formula; symmetry; system; functional; result; experiment
pyrite-type MnTe2; Pa-3, #205; -; rVV10; average volume per atom 25.6 Å^3/atom; volume 27.89 Å³/atom (diffraction)
Sb5O7I; P21/c, #14; -; vdW-DF3-opt2; calculated bandgap energy 2.45 eV; optical gap 3.3 eV (2MC, single crystal, 298 K, optical absorption edge)
cubic La2O3; Ia-3, #206; -; r2SCAN; lattice constant a 11.406 Å; a = 11.327 Å (cubic)
orthorhombic ZnSiN2; -; at the r²SCAN equilibrium geometry; HLE17; calculated bandgap energy 3.95 eV; -
PtTe; R-3m, #166; -; LAK; average volume per atom 25.7 Å^3/atom; volume 22.65 Å³/atom (diffraction)
CeB4; P4/mbm, #127; -; vdW-DF2; average volume per atom 11.0 Å^3/atom; volume 10.62 Å³/atom (diffraction)
francisite (BiCu3O8Se2Cl); -; -; PBE+D3; high-frequency dielectric constant 6.73; -
filled skutterudite Fe4CeP12; -; at the r²SCAN equilibrium geometry; PBE0; calculated bandgap energy 1.84 eV; band gap 0.1 eV (filled skutterudite, NMR)